With HSE06, we obtain for Y₂La₄Pd₃Pt₃ [I4/mmm] (lattice parameters set to Ca₂La₄Pd₃Pt₃ values) a DOS within ~0.4 eV of EF of 0.598 states/eV per atom. Calculations on Ba₃MgO [Pm3̄m] ((001) plane strained biaxially by +2%, remaining dimensions unchanged) with r2SCAN yield a calculated band gap of 0.00 eV. With HSEsol, we obtain for ReB2-type RuB₂ an atomic volume of 8.6 A^3/atom. Experimentally, RuB2 (Pmmn) has a volume of 8.97 Å³/atom (diffraction). With LDA, we obtain for LuTaN₂ [P6₃/mmc] a DOS within ~0.2 eV of EF of 0.025 states/eV per atom. Calculations on PbO₂ [C2/m] (+2% uniaxial strain parallel to [010]) with r2SCAN yield an atomic volume of 14.7 A^3/atom. As measured, unstrained PbO2 (P42/mnm) has a volume of 13.88 Å³/atom (diffraction). With PET-OMat-S (machine-learned potential), we obtain for Ni₃S [Cmcm] ((001)-plane biaxial strain: +3%) (remark: without LO-TO splitting) a highest optical phonon frequency at Γ of 406 cm^-1. With LDA, we obtain for CsTlPb₂Cl₆ [R3] (remark: doubtful: it relaxed to a cell whose proportions differ from the given one's by over 8%) an atomic volume of 31.5 A^3/atom. With rVV10+SOC, we obtain for Ge₂SSeTe₂ [P3m1] (lattice parameters set to Sn₂SSeTe₂ values) a DOS within ~0.2 eV of EF of 0.730 states/eV per atom. With MS-B86bl, we obtain for PtNi₅ [P6̄m2] ((0001)-plane biaxial strain: +0.75%) (remark: doubtful: the cell isn't fully relaxed) an atomic volume of 11.7 A^3/atom. With r2SCAN, we obtain for Sc3GaN [Pm-3m] a lattice constant a of 4.369 angstrom, a ρ of 4.353 g/cm3, a mean nearest-neighbour (NN) spacing of 2.365 angstrom and an average distance from Ga to its 12 nearest neighbors of 3.089 angstrom. Calculations on TaWNbRu [F-43m] with LDA yield a softest optical mode frequency at q = 0 (negative if unstable) of 148.8 cm^-1. With PBEsol, we obtain for Pb₃CdS₂Se₂ [R3m] a hole effective mass (harmonic mean over directions) of 0.244 mₑ, a Hill-averaged shear modulus GH of 24.70 GPa, a VRH-averaged elastic modulus E of 65.35 GPa, an elastic tensor component C11 of 90.23 GPa and an elastic tensor component C12 of 46.34 GPa. Calculations on Mg₂Ni₃As [R3̄m] with MACE-MPA-0 (machine-learned potential) (remark: without LO-TO splitting) yield a highest optical phonon frequency at Γ of 299 cm^-1. Calculations on ZnLaPtAu [R3m] with BEEF-vdW yield a formation enthalpy of -0.79 eV per atom. Calculations on CuNb₂Sb₃ [P4̄m2] with rev-vdW-DF2 yield an atomic volume of 19.9 A^3/atom. With OFR2, we obtain for Be₄ZnCd₃Se₈ [P1] (remark: doubtful: it includes the strain energy of another functional's geometry) a formation enthalpy of -0.76 eV per atom. With r2SCAN, we obtain for La₂NbAsO₈ [I4̄m2] ((100)-plane biaxial strain: -1%) an E_strained − E_unstrained of 2.795 meV/atom and a mean in-plane stress σ∥ (positive = tensile) of -2.891 GPa. With PET-OMAD-S (machine-learned potential), we obtain for ScGa2 [Cmcm] a softest optical mode frequency at q = 0 (negative if unstable) of 62.63 cm^-1. Calculations on Ti₆TaAlC₄ [P6̄m2] with r2SCAN+D3(BJ)-ATM+SOC yield a DOS within ~0.4 eV of EF of 0.453 states/eV per atom. Calculations on TiMo3 [Immm] with r2SCAN yield an atomic volume of 15.6 A^3/atom. Calculations on CdZnSi₂SbP₃ [P1] (at a pressure of 6 GPa) with HSE06 yield a calculated band gap of 1.50 eV. With PBEsol, we obtain for MgTiO₃ [R32] a formation enthalpy of -2.82 eV per atom. Experiment gives MgTiO3 (R-3) a formation enthalpy of -1576.2 kJ/mol, or -3.2672 eV/atom. With rVV10, we obtain for In2Ga2STe3 [P3m1] (+1.5% biaxial strain in the (0001) plane) a softest optical mode frequency at q = 0 (negative if unstable) of 17.17 cm^-1. With LDA+U, we obtain for CrGa₂S₄ [P3̄m1] a DOS within ~0.2 eV of EF of 0.465 states/eV per atom, a DOS spin polarization near EF of 79.02 % and a maximum atom-resolved spin moment of 3.673 Bohr magnetons.